Calculated properties

Compound & Space group & experiment & Theory & ΔE$_{f}$ [eV atom⁻¹] \\
\hline
monoclinic sodium nickel telluride (Na$_{2}$NiTe$_{2}$) & C2/m, no. 12 & - & r2SCAN+rVV10 & -0.6 \\
monoclinic lead tin fluoride (Pb$_{2}$SnF$_{6}$) & C2/c, no. 15 & - & r²SCAN & -2.4 \\
tetragonal titanium niobium oxide (TiNb$_{2}$O$_{6}$) & P4$_{2}$/mnm, no. 136 & - & r²SCAN & -2.9 \\
cubic ytterbium yttrium hydride (YbYH$_{3}$) & Fd-3m, no. 227 & - & r²SCAN & -0.6 \\
orthorhombic cesium manganese arsenide (Cs$_{3}$MnAs$_{2}$) & Ibam, no. 72 & - & r2SCAN+rVV10 & -0.5 \\
RaTe & Pm-3m & - & HSEsol & -1.8 \\
tetragonal beryllium gallium sulfide (BeGa$_{2}$S$_{4}$) & I-42m, no. 121 & - & HSEsol & -0.9 \\
LiSr2Fe2N3 & C2/c & - & r²SCAN & -0.7 \\
triclinic C$_{4}$H$_{2}$S$_{4}$ & P1, no. 1 & - & rev-vdW-DF2 & 0.2 \\
monoclinic Sc$_{2}$GeF$_{8}$ & Cc, no. 9 & - & r2SCAN+rVV10 & -3.7 \\
tetragonal lithium silver fluoride (LiAg$_{2}$F$_{4}$) & I4/mcm, no. 140 & - & r²SCAN & -1.7 \\
tetragonal barium yttrium cobalt oxide (BaYCo$_{2}$O$_{5}$) & P4/nmm, no. 129 & BaYCo2O5 (P4/mmm): formation enthalpy -2044 kJ/mol (with 5.018 oxygen atoms per formula unit, at 298 K, by solution calorimetry) & HSE & -2.3 \\
cubic LiBe$_{5}$ intermetallic & F-43m, no. 216 & - & r²SCAN & 0.1 \\
tetragonal rubidium sodium yttrium fluoride (Rb$_{2}$NaYF$_{6}$) & I4/m, no. 87 & - & r2SCAN+rVV10 & -3.6 \\
K2HgTe2 & Pbam & - & r2SCAN+rVV10 & -0.9 \\
cubic LuScIrPt intermetallic & F-43m, no. 216 & - & GGA-PBE & -1.1 \\